{"compound": "PbSnO2Te", "space_group": "I4mm, tetragonal", "method": "SevenNet-l3i5 (machine-learned potential)", "remark": "without LO-TO splitting", "maximum zone-center phonon frequency (no LO-TO splitting) [cm-1]": 461}
{"compound": "zinc-blende aluminum nitride", "system": "constrained to the GaN lattice", "method": "LAK", "remark": "without LO-TO splitting", "maximum zone-center phonon frequency (no LO-TO splitting) [cm-1]": 567, "expt.": "AlN (F-43m): highest zone-centre phonon 646 cm⁻¹ (film, infrared spectroscopic ellipsometry)"}
{"compound": "CdHgS2", "space_group": "P3m1, trigonal", "system": "under biaxial strain of +0.8% in the (10-10) plane", "method": "DFT (PBEsol)", "remark": "without LO-TO splitting", "maximum zone-center phonon frequency (no LO-TO splitting) [cm-1]": 288}
{"compound": "fct iron platinum", "system": "under biaxial strain of +1.6% in the (001) plane", "method": "MEAM (force field)", "remark": "without LO-TO splitting", "maximum zone-center phonon frequency (no LO-TO splitting) [cm-1]": 232}
{"compound": "In3ScAl2N6", "space_group": "P31m, trigonal", "method": "PET-MAD-S 1.6 (machine-learned potential)", "remark": "without LO-TO splitting", "maximum zone-center phonon frequency (no LO-TO splitting) [cm-1]": 696}
{"compound": "Al8P3As5", "space_group": "Pm, monoclinic", "system": "uniaxial [001] strain of -2.4%", "method": "DFT (PBEsol)", "remark": "without LO-TO splitting", "maximum zone-center phonon frequency (no LO-TO splitting) [cm-1]": 445}
{"compound": "WTiCSi", "space_group": "R3m", "method": "PET-OMAD-S (machine-learned potential)", "remark": "without LO-TO splitting", "maximum zone-center phonon frequency (no LO-TO splitting) [cm-1]": 706}
{"compound": "Ta2Nb3N5", "space_group": "P-6m2, hexagonal", "system": "under biaxial strain of -2.25% in the (0001) plane", "method": "DFT (r2SCAN)", "remark": "without LO-TO splitting", "maximum zone-center phonon frequency (no LO-TO splitting) [cm-1]": 660}
{"compound": "InAl3AsSb3", "space_group": "Cm, monoclinic", "method": "PET-OMat-S (machine-learned potential)", "remark": "without LO-TO splitting", "maximum zone-center phonon frequency (no LO-TO splitting) [cm-1]": 332}
{"compound": "LaGaSc2O6", "space_group": "R3", "method": "MACE-MPA-0+D3(BJ) (machine-learned potential)", "remark": "without LO-TO splitting", "maximum zone-center phonon frequency (no LO-TO splitting) [cm-1]": 657}
{"compound": "Fe2Co3Ni3", "space_group": "Pmmm, orthorhombic", "method": "EAM (force field)", "remark": "without LO-TO splitting", "maximum zone-center phonon frequency (no LO-TO splitting) [cm-1]": 311}
{"compound": "ZrWO4", "space_group": "Pc", "method": "PET-OMat-S (machine-learned potential)", "remark": "without LO-TO splitting", "maximum zone-center phonon frequency (no LO-TO splitting) [cm-1]": 730}
{"compound": "Li9P2N", "space_group": "R-3m, rhombohedral", "system": "under biaxial strain of +1.5% in the (10-10) plane", "method": "DFT (PBEsol)", "remark": "without LO-TO splitting", "maximum zone-center phonon frequency (no LO-TO splitting) [cm-1]": 636}
{"compound": "MgZn3O4", "space_group": "P3m1, trigonal", "system": "under biaxial strain of -2.4% in the (11-20) plane", "method": "rigid-ion Morse (force field)", "remark": "without LO-TO splitting", "maximum zone-center phonon frequency (no LO-TO splitting) [cm-1]": 681}
{"compound": "SrEuAl8", "space_group": "Cmmm", "method": "PET-OMat-S (machine-learned potential)", "remark": "without LO-TO splitting", "maximum zone-center phonon frequency (no LO-TO splitting) [cm-1]": 376}
{"compound": "CuFeMnO4", "space_group": "Imma, orthorhombic", "method": "PET-OMat-S (machine-learned potential)", "remark": "doubtful: it relaxed to a cell whose proportions differ from the given one's by over 8%; without LO-TO splitting", "maximum zone-center phonon frequency (no LO-TO splitting) [cm-1]": 567}
{"compound": "LiGa", "space_group": "Fd-3m, cubic", "method": "DFT (r2SCAN)", "remark": "without LO-TO splitting", "maximum zone-center phonon frequency (no LO-TO splitting) [cm-1]": 360}
{"compound": "Pr2CoTiO6", "space_group": "Fm-3m, cubic", "method": "PET-OMat-S (machine-learned potential)", "remark": "without LO-TO splitting", "maximum zone-center phonon frequency (no LO-TO splitting) [cm-1]": 869}
{"compound": "Hf2PbSiO8", "space_group": "I-4m2", "method": "MACE-MPA-0 (machine-learned potential)", "remark": "without LO-TO splitting", "maximum zone-center phonon frequency (no LO-TO splitting) [cm-1]": 897}
{"compound": "MgHgSnGeO6", "space_group": "R3", "method": "SevenNet-l3i5 (machine-learned potential)", "remark": "without LO-TO splitting", "maximum zone-center phonon frequency (no LO-TO splitting) [cm-1]": 612}
{"compound": "Li2CaSrH6", "space_group": "P4/mmm, tetragonal", "method": "PET-OMat-S (machine-learned potential)", "remark": "without LO-TO splitting", "maximum zone-center phonon frequency (no LO-TO splitting) [cm-1]": 1307}
{"compound": "Cs2TeCl3Br3", "space_group": "R3m", "method": "DFT (PBE)", "remark": "without LO-TO splitting", "maximum zone-center phonon frequency (no LO-TO splitting) [cm-1]": 252}
{"compound": "Hg2ZnS2Se", "space_group": "Imm2, orthorhombic", "method": "Stillinger-Weber (force field)", "remark": "without LO-TO splitting", "maximum zone-center phonon frequency (no LO-TO splitting) [cm-1]": 418}
{"compound": "CdHg2Zn5Se8", "space_group": "Pm, monoclinic", "method": "Stillinger-Weber (force field)", "remark": "without LO-TO splitting", "maximum zone-center phonon frequency (no LO-TO splitting) [cm-1]": 325}
{"compound": "epsilon-molybdic oxide", "system": "uniaxial [010] strain of +0.8%", "method": "rVV10", "remark": "without LO-TO splitting", "maximum zone-center phonon frequency (no LO-TO splitting) [cm-1]": 993, "expt.": "unstrained MoO3 (Pnma): highest zone-centre phonon 996 cm⁻¹ (298 K, b_u Mo-O1 stretch, infrared spectroscopy)"}
{"compound": "MgCdZn2O4", "space_group": "Pmm2, orthorhombic", "method": "DFT-LDA", "remark": "without LO-TO splitting", "maximum zone-center phonon frequency (no LO-TO splitting) [cm-1]": 572}
{"compound": "MgCd3S2Se2", "space_group": "P3m1, trigonal", "system": "constrained to the MgZn3S2Se2 lattice", "method": "DFT (PBEsol)", "remark": "without LO-TO splitting", "maximum zone-center phonon frequency (no LO-TO splitting) [cm-1]": 431}
{"compound": "Pb2TeS", "space_group": "R-3m", "system": "+1.5% biaxial strain in the (0001) plane", "method": "PET-OMat-S (machine-learned potential)", "remark": "without LO-TO splitting", "maximum zone-center phonon frequency (no LO-TO splitting) [cm-1]": 147}
{"compound": "SiGe", "space_group": "Pmna, orthorhombic", "system": "(001) in-plane biaxial strain of -3%, no out-of-plane cell relaxation", "method": "PET-MAD-S 1.6 (machine-learned potential)", "remark": "without LO-TO splitting", "maximum zone-center phonon frequency (no LO-TO splitting) [cm-1]": 526, "expt.": "Si0.5Ge0.5 (diamond-type random alloy, Fd-3m): highest zone-centre phonon 490 cm⁻¹ (film, 300 K, Raman scattering)"}
{"compound": "InSc5N6", "space_group": "Cm, monoclinic", "method": "PET-MAD-S 1.6 (machine-learned potential)", "remark": "without LO-TO splitting", "maximum zone-center phonon frequency (no LO-TO splitting) [cm-1]": 640}
{"compound": "HgZnS2", "space_group": "Cm, monoclinic", "method": "Stillinger-Weber (force field)", "remark": "without LO-TO splitting", "maximum zone-center phonon frequency (no LO-TO splitting) [cm-1]": 446}
{"compound": "Mg2AsCl", "space_group": "P3m1", "system": "-2.4% biaxial strain in the (0001) plane", "method": "MACE-MPA-0+D3(BJ) (machine-learned potential)", "remark": "without LO-TO splitting", "maximum zone-center phonon frequency (no LO-TO splitting) [cm-1]": 325}